DFT results

Compound; Space group; Case; Method; Remark; Result; expt.
CdI2-type HfS₂; -; uniaxial strain ∥ [0001]: +2%; HSE06+D3; -; mean atomic volume 23.2 Å³/atom; -
rock-salt YSe; -; uniaxial strain ∥ [001]: -0.8%; SevenNet-l3i5 (machine-learned potential); -; "energy difference ΔE with respect to the unstrained lattice 0.836 meV per atom; uniaxial stress (tension positive) -1.405 GPa"; -
CoNi₃Cu₄; P4mm; -; MACE-MPA-0 (machine-learned potential); -; "second-order elastic constant C44 99.88 GPa; Poisson's ratio νH in the Hill approximation 0.308; speed of sound (longitudinal, polycrystalline) 5.350 km/s; aggregate shear-wave velocity VS 2.816 km/s; θD from elastic constants 415.6 K"; -
CFN; I4mm; -; HSE06+D3; without LO-TO splitting; highest-frequency Γ mode without LO–TO splitting 2452 1/cm; -
TiSe2; P63mc; -; r2SCAN+rVV10; -; density of states N(E) averaged over approximately EF ± 0.2 eV 0.267 states/eV per atom; -
KO₃Br; P2₁/m; -; GGA-PBEsol; -; calculated Eg 4.23 eV; -
CsCr5S8; C2/m; at 0.5 GPa; r²SCAN; -; mean atomic volume 19.3 Å³/atom; CsCr5S8 (C2/m) at ambient pressure: volume 18.73 Å³/atom (diffraction)
K3TaSeTe3; Cm; Cm order with 44% unlike pairs; GGA-PBEsol; -; mean atomic volume 35.8 Å³/atom; -